DFT results

Q: What does PBE give for ordered PbZr0.5Ti0.5O3 (Pmm2, No. 25)?
A: The formation enthalpy is -2.40 eV per atom.

Task: estimate the WC result for ordered Mg0.5Cd0.25Zn0.25O (Pm, No. 6) (remark: doubtful: it includes the strain energy of another functional's geometry).
Answer: formation enthalpy -1.93 eV per atom

Task: estimate the PET-MAD-S 1.6 (machine-learned potential) result for Nb5MoC3N3 (P3m1).
Answer: formation enthalpy -0.82 eV per atom

Q: What does SCAN give for IrPtSi2 (Pmn2_1, No. 31) (remark: doubtful: it includes the strain energy of another functional's geometry)?
A: The formation enthalpy is -0.83 eV per atom.

Task: estimate the PBE result for ordered Cd2PbSe0.5S2.5 (P3m1, No. 156) (remark: doubtful: it includes the strain energy of another functional's geometry).
Answer: formation enthalpy -0.52 eV per atom

Task: estimate the r2SCAN result for Al3Ta3N8 (Pm, No. 6).
Answer: formation enthalpy -1.19 eV per atom

Task: estimate the SCAN result for WO3 (P-421m) (remark: doubtful: it includes the strain energy of another functional's geometry).
Answer: formation enthalpy -2.25 eV per atom
In the lab, WO3 (P21/c) shows a formation enthalpy of -842.9 kJ/mol, or -2.184 eV/atom.

Task: estimate the WC result for Sn6O (P-31m, No. 162).
Answer: formation enthalpy -0.18 eV per atom

Task: estimate the SevenNet-l3i5 (machine-learned potential) result for beta-LiAl (Fd-3m).
Answer: formation enthalpy -0.20 eV per atom
Measurements on it find a formation enthalpy of -13 kcal/mol (298 K).

Task: estimate the PET-OMat-S (machine-learned potential) result for ordered Ta0.4Nb0.6P (C2/m, No. 12).
Answer: formation enthalpy -0.55 eV per atom

Q: What does SevenNet-0 (machine-learned potential) give for MgSiO3 (Imm2)?
A: The formation enthalpy is -2.60 eV per atom.
Experiment gives MgSiO3 (enstatite (orthorhombic), Pbca) a formation enthalpy of -1545.6 kJ/mol (298.15 K).

Task: estimate the PET-OMat-S (machine-learned potential) result for K6ZnS4 (P63mc).
Answer: formation enthalpy -1.08 eV per atom

Task: estimate the PBE result for CoPd4C (P2_1/c, No. 14).
Answer: formation enthalpy 0.17 eV per atom

Task: estimate the PBE result for LiAuS2 (C2/c, No. 15).
Answer: formation enthalpy -0.44 eV per atom

Task: estimate the PET-OMAD-S (machine-learned potential) result for zinc-blende Si0.5Ge0.5.
Answer: formation enthalpy 0.01 eV per atom

Task: estimate the MACE-MPA-0 (machine-learned potential) result for LiCuH2 (I-42d, No. 122).
Answer: formation enthalpy -0.23 eV per atom